Simulation summary

LDA predicts that Si$_3$Ge$_5$ (P-43m, No. 215) has a G$_{Hill}$ of 60.71 GPa, an E$_{Hill}$ of 146.4 GPa, an elastic stiffness constant C$_{11}$ of 144.1 GPa, an elastic stiffness constant C$_{12}$ of 52.53 GPa and an elastic stiffness constant C$_{44}$ of 73.32 GPa.
GGA-PBE gives CuGa$_2$ (P4/mmm, No. 123) an electronic DOS in a window of about ±0.2 eV centered on the Fermi energy of 0.352 states/eV per atom.
WC gives c-boron nitride a mean atomic volume of 6.0 Å3/atom. Measurements on it find a volume of 5.91 Å³/atom (diffraction).
WC gives yttrium(III) nitride (YN) (P6$_3$/mmc, No. 194) (started as wurtzite) (remark: doubtful: it includes the strain energy of another functional's geometry) a total energy with respect to the NaCl-type structure of 123.1 meV/atom.